Compound, Symmetry, Case, Theory, Result, experiment
monoclinic Ge₂SeS, "P2₁/c, no. 14", -, rev-vdW-DF2, theoretical Eg 0.40 eV, "Ge2SeS (alloy, Pnma): band gap 1.38 eV (polarised absorption and photoreflectance)"
hexagonal ScFe₃Si₂, "P6/mmm, no. 191", -, DFT (r2SCAN), magnetization M 0.00 μ_B/atom, -
Ga2SiTe5, P43, -, r²SCAN+rVV10, theoretical density 5.10 g/cc; E_hull (compound itself excluded from the hull) 12 meV/atom; crystal binding energy relative to isolated atoms 3.19 eV atom⁻¹, -
rhombohedral ZnGaAsPo, "R3m, no. 160", -, DFT (r2SCAN), theoretical density 6.46 g/cc; E_hull (compound itself excluded from the hull) 81 meV/atom; crystal binding energy relative to isolated atoms 2.64 eV atom⁻¹; Fermi-level density of states 0.01 per eV per atom, -
orthorhombic WO₂ (tungsten(IV) oxide), "Pbcn, no. 60", -, hybrid DFT (HSE06), magnetization M 0.00 μ_B/atom, -
orthorhombic ZrNbSi₂, "Amm2, no. 38", -, DFT (r2SCAN), mean atomic volume 16.4 Å³/atom, -
monoclinic SrCaScRuO₆, "P2₁, no. 4", -, hybrid DFT (HSE06), theoretical Eg 2.18 eV, -
monoclinic Sr₃Nb₂CS₄, "Pm, no. 6", -, DFT (r2SCAN), theoretical density 4.34 g/cc; E_hull (compound itself excluded from the hull) 118 meV/atom; crystal binding energy relative to isolated atoms 5.51 eV atom⁻¹; Fermi-level density of states 0.19 per eV per atom, -
tetragonal Ni₃CuAl₄, "P4/mmm, no. 123", -, DFT (r2SCAN), K0 166 GPa, -
tetragonal MgCoPt₂, "P4/mmm, no. 123", "double counting: fixed, bands: r2scan, kelvin: 600", r²SCAN+DMFT at 600 K with a fixed double counting, magnetic-ion contribution to the states at the poorer edge of the DMFT gap (0 if there is no gap or a wide band sets it) 0.00 %, -
monoclinic TiTa₃N₆, "P2₁/c, no. 14", -, DFT (r2SCAN), theoretical density 10.44 g/cc; E_hull (compound itself excluded from the hull) 57 meV/atom; crystal binding energy relative to isolated atoms 7.08 eV atom⁻¹; Fermi-level density of states 0.15 per eV per atom, -
tetragonal FeCoPt₂, "I4/mmm, no. 139", -, "r²SCAN with spin-orbit coupling, self-consistent", "self-consistent r2SCAN magnetocrystalline anisotropy constant K 10.23 MJ/m³; MAE per magnetic atom (r2SCAN, self-consistent) 1.744 meV", -
protoenstatite (magnesium metasilicate), -, -, DFT (r2SCAN), formation enthalpy -3.06 eV atom⁻¹, "formation enthalpy -3087.9 kJ/mol for Mg2Si2O6, or -3.2004 eV/atom (protoenstatite, 298 K)"
TaMoSe4, P-1, -, r²SCAN+rVV10, theoretical density 7.37 g/cc; crystal binding energy relative to isolated atoms 4.98 eV atom⁻¹; Fermi-level density of states 0.134 per eV per atom, -
monoclinic In₂BiSb, "P2/m, no. 10", -, r²SCAN+rVV10, formation enthalpy -0.07 eV atom⁻¹, -
cubic FeBe₃, "Pm3̄m, no. 221", ISPIN = 1, DFT (r2SCAN), theoretical density 4.18 g/cc; crystal binding energy relative to isolated atoms 4.02 eV atom⁻¹; Fermi-level density of states 0.831 per eV per atom, -
trigonal NiPd₃Cu₂, "P3̄m1, no. 164", "u: 6.9, double counting: fixed, bands: r2scan, kelvin: 600", "r²SCAN+DMFT at 600 K with U = 6.9 eV and a fixed double counting, paramagnetic", "charge gap of the paramagnetic DMFT solution 0.0 eV; maximum persistent local moment μ_loc (one Cartesian component, paramagnetic DMFT) 0.80 μB; maximum DMFT instantaneous local moment √⟨m_z²⟩ 1.04 μB", -
cubic Fe₃Rh₄In, "Im3̄m, no. 229", "double counting: fixed, bands: r2scan, kelvin: 600", "r²SCAN+DMFT at 600 K with a fixed double counting, paramagnetic", "charge gap of the paramagnetic DMFT solution 0.0 eV; maximum persistent local moment μ_loc (one Cartesian component, paramagnetic DMFT) 2.91 μB; maximum DMFT instantaneous local moment √⟨m_z²⟩ 3.05 μB", -
tetragonal YMo₂N₃, "P4/mmm, no. 123", -, DFT (r2SCAN), formation enthalpy -1.00 eV atom⁻¹, -
monoclinic Ca₄Zn₂NiO₂S₅, "C2/m, no. 12", -, DFT (r2SCAN), formation enthalpy -1.80 eV atom⁻¹, -
trigonal Cr₂Hg₂C, "P3̄m1, no. 164", -, DFT (r2SCAN), mean atomic volume 15.1 Å³/atom, -
Ge, I-42d, -, DFT (r2SCAN), magnetization M 0.00 μ_B/atom, -
triclinic RuSiO₆, "P1̄, no. 2", -, r²SCAN+U+rVV10, theoretical density 3.61 g/cc; E_hull (compound itself excluded from the hull) 79 meV/atom, -
rhombohedral Ba₄TiIr₂O₁₂, "R3̄m, no. 166", -, DFT (r2SCAN), energy lowering from the most stable collinear to a spiral spin structure 0.6 meV per magnetic atom; spin-spiral period 23 angstrom; angular deviation δθ from collinearity for the nearest twisted spin pair in the magnetic spiral 45 deg; magnitude of the spin-spiral wave vector q 156 ° per nm, -